Calculated properties

crystal & symmetry & system & method & remark & result & expt. \\
\hline
Ti$_2$VC$_3$ & Immm, orthorhombic & - & LDA & - & density of states within about 0.2 eV of the Fermi energy 0.330 states/eV per atom & - \\
TaNbAsP & Imm2, orthorhombic & - & PET-OMat-S (machine-learned potential) & - & VRH shear modulus G 100.8 GPa; E$_{Hill}$ 254.9 GPa; ν$_{VRH}$ 0.265; longitudinal wave velocity of the polycrystalline aggregate 5.813 km/s; polycrystalline transverse sound velocity 3.287 km/s; Debye characteristic temperature from elastic data 424.1 K & - \\
Li$_3$Ga$_2$ & R$\bar{3}$m, rhombohedral & - & r2SCAN & - & density of states within about 0.2 eV of the Fermi energy 0.174 states/eV per atom & - \\
TaNb3Ru4 & Cmmm & - & PET-MAD-S 1.6 (machine-learned potential) & without LO-TO splitting & highest Γ-point phonon frequency 251 cm⁻¹ & - \\
orthorhombic platinum silicide(001) surface & Pnma, orthorhombic & 14.8 Å film & PBEsol & - & E$_{surf}$ 1.7 J m⁻² & - \\
Th$_4$Al$_7$Zn & P2/m, monoclinic & far pair & r2SCAN & - & density of states within about 0.4 eV of the Fermi energy 0.773 states/eV per atom; binding energy E$_b$ of the defect pair (negative for attraction) -0.001 eV & - \\
SnCuO$_2$ & P4mm, tetragonal & sheet, 1 layer & PBE+D3(BJ) & - & ⟨d$_{NN}$⟩ 2.024 Å; geometric thickness (center to center of the outermost atoms) 1.560 Å; cell parameter a 3.825 Å & - \\
ferroelectric LN & - & $\mathrm{Cd_{Li}}$ defect, 1 in 8 & PBE & - & substitutional energy 3.8 eV & - \\
Ti$_6$Ir$_7$Al$_{16}$ & Fm$\bar{3}$m, cubic & neutral $\mathrm{Ti_{Ir}}$ defect (site 2 of 2), 29-atom cell & r2SCAN & - & average outward relaxation of the first-neighbor shell around the defect 0.063 Å; largest host-atom relaxation distance 0.275 Å & - \\
FeCoNi(010) surface & Imm2, orthorhombic & 8.8 Å film & PBEsol & - & net magnetization 1.7 Bohr magnetons per atom & - \\
AgCuAl(11$\bar{2}$0) surface & P3m1, trigonal & 4.2 Å film & PBEsol & - & ⟨d$_{NN}$⟩ 2.531 Å; extent of the slab's atomic coordinates along the surface normal 2.888 Å; shortest interatomic distance d$_{min}$ 2.388 Å & - \\
AuSn$_4$ & Ccce, orthorhombic & - & PET-MAD-S 1.6 (machine-learned potential) & - & ΔE$_f$ 0.0 eV atom⁻¹ & AuSn4 (η, PtSn4 type, Aea2): formation enthalpy = -39.5 kJ/mol, or -0.0819 eV/atom \\
elemental silver & - & $\mathrm{Mn_{Ag}}$ defect, 1 in 27 & PBEsol & - & M$_{tot}$ per cell 4.742 μB; largest local spin magnetic moment μ$_{spin}$ 4.094 μB & - \\
In3GaP4 & P-43m & neutral In-on-Ga antisite, 32-atom cell & HSE06@PBE & - & calculated maximum gap around the Fermi energy 1.323 eV; calculated gap between the highest occupied and lowest unoccupied levels 1.323 eV & In0.75Ga0.25P (P63mc): band gap = 1.6 eV (nanostructure, 10 K, photoluminescence assigned to band-to-band emission) \\
sodium zinc antimonide(100) surface & P4/nmm, tetragonal & 6.6 Å film & PET-MAD-S 1.6 (machine-learned potential) & - & E$_{surf}$ 0.4 J m⁻² & - \\
GaAlB$_4$N$_6$ & P3m1, trigonal & neutral $\mathrm{Al_{Ga}}$ defect, 48-atom cell, from the pure elements & r2SCAN & doubtful: it includes the strain energy of another functional's geometry & defect formation enthalpy ΔH$_f$ -2.3 eV & - \\
Nb$_2$AsP(100) surface & Imm2, orthorhombic & 8.4 Å film & PBE & - & WF 4.6 eV & - \\
cadmium telluride & P3m1, trigonal & $\mathrm{Bi_{Te}}$ defect, 1 in 18 & PBEsol & - & cell parameter a 4.576 Å; unit-cell parameter c 7.571 Å; ⟨d⟩ from the doped site to its 4 NNs 2.824 Å; change in cell volume per atom 0.269 % & - \\
Cd$_2$NF(11$\bar{2}$0) surface & R$\bar{3}$m, rhombohedral & 6.9 Å film & LDA & - & E$_{surf}$ 1.3 J m⁻² & - \\
Cd6S3TeSe2 & P31m & - & PBEsol & doubtful: it includes the strain energy of another functional's geometry & ΔE$_f$ -0.5 eV atom⁻¹ & - \\
antifluorite lithium sulphide & Fm$\bar{3}$m, cubic & - & SCAN & - & V/N 15 Å³/atom & volume = 15.62 Å³/atom (diffraction) \\
titania(10$\bar{1}$1) surface & P6$_2$22, hexagonal & 7.8 Å film & LAK & - & calculated bandgap 4.0 eV & bulk TiO2 (phase not stated): band gap = 3.1 eV (approximate) \\
aluminium niobate(010) surface & Pnc2, orthorhombic & 9.2 Å film & HSEsol & - & valence band maximum below the vacuum level 8.5 eV & - \\
Ti$_2$FeCo & P4/mmm, tetragonal & - & PET-OMat-S (machine-learned potential) & - & mixing enthalpy with respect to Pm$\bar{3}$m TiFe and Pm$\bar{3}$m TiCo 4.943 meV per atom & - \\